rhombohedral LiN<sub>3</sub> (space group R-3m)
functional: PBEsol+D3(BJ)
calculated band gap: 3.5 eV

rock-salt HfN (space group Fm-3m), +1.6% uniaxial strain along [111], other dimensions held
functional: vdW-DF3-opt1
calculated band gap: 0.0 eV
experiment: unstrained HfN (Fm-3m): band gap = 0 eV (a metal, no gap)

tetragonal CuPS<sub>3</sub> (space group P4<sub>2</sub>/mnm), [001] axis strained uniaxially by +3.6%
functional: HSE
calculated band gap: 2.2 eV
experiment: unstrained CuPS3 (P42/mnm): band gap = 2.2 eV (298 K, UV-vis diffuse reflectance)

Cu2MnZrSe4 (space group Amm2), on the lattice of Cu2MnZrS4
functional: PBEsol+DMFT
calculated band gap: 1.2 eV

orthorhombic ordered Sn<sub>0.25</sub>Si<sub>0.75</sub> (space group Cmcm), fixed GeSi<sub>3</sub> cell
functional: HSE
calculated band gap: 0.6 eV

orthorhombic SrB<sub>2</sub>S<sub>4</sub> (space group Cccm)
functional: HSE
calculated band gap: 3.5 eV

PbHgSTe (space group Cm)
functional: r²SCAN0
calculated band gap: 1.5 eV

rhombohedral ordered MgS<sub>0.5</sub>Se<sub>0.5</sub> (space group R-3m), under biaxial strain of +1% in the (0001) plane, other dimensions fixed
functional: evGW0@r²SCAN
calculated band gap: 3.6 eV

FrNa2AsS4 (space group I-42m)
functional: M06-SX
calculated band gap: 3.5 eV

monoclinic RhScBr<sub>6</sub> (space group C2), fixed RhAlBr<sub>6</sub> cell
functional: rVV10
calculated band gap: 1.3 eV

hexagonal TiCu<sub>2</sub> (space group P6/mmm)
functional: HSEsol
calculated band gap: 0.0 eV

orthorhombic ordered MgZn<sub>0.5</sub>Cd<sub>0.5</sub>TiO<sub>4</sub> (space group Imm2)
functional: PBE0
calculated band gap: 4.7 eV